First-principles data

FeB-type YNi (Pnma) | revPBE | volume: 21 Å³/atom; vs measured: volume 20.34 Å³/atom (diffraction)
Sn2Ta2O7 (Fd-3m, cubic) | vdW-DF-cx | volume: 14 Å³/atom; vs measured: volume 13.04 Å³/atom (diffraction)
Pd2Ga (Pnma) | LAK | volume: 16 Å³/atom; vs measured: volume 14.54 Å³/atom (diffraction)
SbTeI (C2/m, monoclinic) | vdW-DF3-opt2 | volume: 35 Å³/atom; vs measured: volume 34.63 Å³/atom (diffraction)
B6O (R-3m, rhombohedral) | optB86b-vdW | volume: 7 Å³/atom; vs measured: volume 7.37 Å³/atom (diffraction)
double perovskite Cs2TlAgBr6 | HSE06+D3 | volume: 33 Å³/atom
YNi2B2C (I4/mmm) | revPBE | volume: 11 Å³/atom
monoclinic Ga2O3 | r2SCAN | volume: 11 Å³/atom; vs measured: volume 10.44 Å³/atom (273 K, diffraction)